First-principles data

tetragonal ordered Cs2SnBr1.5Cl4.5 [P4mm]; r2SCAN; B0: 12 GPa
trigonal Mg3H4O [P3m1]; r2SCAN+rVV10; B0: 35 GPa
tetragonal MgNa2SiS4 [I-42m]; r2SCAN+rVV10; B0: 38 GPa
hexagonal MoGe2 [P6222]; r2SCAN; B0: 177 GPa
monoclinic Zr5Li2N7 [C2/m]; r2SCAN; B0: 198 GPa
hexagonal Ba2Ge [P-62m]; r2SCAN; B0: 25 GPa
tetragonal ordered Hg0.5Zn0.5Se [I-42d]; r2SCAN; B0: 57 GPa
trigonal Cu3Cs7As2 [P-3m1]; r2SCAN; B0: 3 GPa
Rh2Ir [R-3m]; PBEsol; B0: 325 GPa
Hf3O [P-31m]; PBEsol; B0: 162 GPa
MgTa2N3 [P63/mcm]; r2SCAN; B0: 295 GPa
tetragonal CuPaC2 [P4/nmm]; r2SCAN; B0: 217 GPa
rhombohedral BiI3; r2SCAN+rVV10; B0: 12 GPa; vs lab value: bulk modulus 14 GPa (trigonal layered R-3, synchrotron XRD in diamond anvil cell)
monoclinic Ge4S5 [C2/m]; r2SCAN+rVV10; B0: 49 GPa
Zr3TaO3NS4 [C2/m]; r2SCAN; B0: 37 GPa
monoclinic PdAs2 [C2/c]; r2SCAN; B0: 88 GPa